DFT results

Calculations on silicon(IV) selenide (Ibam) (at 8 GPa) with PET-MAD-S 1.6+D3(BJ) (machine-learned potential) yield a volume per atom of 21.4 Å^3/atom.
Calculations on Ru₃IrO₈ (C2/m) ((001) biaxial strain, ε = +0.75%) with MACE-MPA-0 (machine-learned potential) yield a volume per atom of 11.0 Å^3/atom.
With PET-MAD-S 1.6 (machine-learned potential), we obtain for Ga₃As₂Sb (I4̄m2) a volume per atom of 24.8 Å^3/atom.
Calculations on FeCoNiSi₆ (Imm2) with DFT (PBEsol) yield a volume per atom of 12.6 Å^3/atom.
Calculations on K₄ZnP₂ (R3̄m) ((0001) biaxial strain, ε = -0.5%) with DFT (PBE) yield a volume per atom of 34.4 Å^3/atom. Measurements on unstrained K4ZnP2 (R-3m) find a volume of 34.53 Å³/atom (diffraction).
With PET-OMat-S (machine-learned potential), we obtain for Ga3PAs2 (P3m1) a volume per atom of 22.8 Å^3/atom.
With DFT (PBE), we obtain for PbSiGe6 (Amm2) (-1.6% uniaxial strain along [010]) a volume per atom of 25.3 Å^3/atom.
Calculations on CuIr (P6̄m2) with PET-OMAD-S (machine-learned potential) yield a volume per atom of 13.0 Å^3/atom.
Calculations on BaSrZr₂O₆ (P4/mmm) (at 6 GPa) with r2SCAN meta-GGA yield a volume per atom of 14.1 Å^3/atom.
Calculations on LaRhGe₃ (I4mm) with r2SCAN meta-GGA yield a volume per atom of 19.8 Å^3/atom.
With DFT (PBEsol), we obtain for Hf₂Zr₂TiN₅ (R3̄m) a volume per atom of 11.2 Å^3/atom.
Calculations on ZnSiN2 (P3m1) with revPBE+D3(BJ) yield a volume per atom of 10.4 Å^3/atom.
Calculations on YAg₂Al₃ (P6/mmm) with DFT (PBEsol) yield a volume per atom of 18.7 Å^3/atom.
With DFT (PBEsol), we obtain for Mo₇RuN₈ (P3̄m1) ((0001) biaxial strain, ε = -1.5%) a volume per atom of 9.6 Å^3/atom.
With PBE+D3, we obtain for rock-salt indium mononitride (Fm3̄m) a volume per atom of 12.7 Å^3/atom. In the lab, InN (P63mc) shows a volume of 15.39 Å³/atom (diffraction).
With r2SCAN meta-GGA, we obtain for rutile zinc(II) fluoride a volume per atom of 11.5 Å^3/atom. Measurements on it find a volume of 11.56 Å³/atom (293 K, diffraction).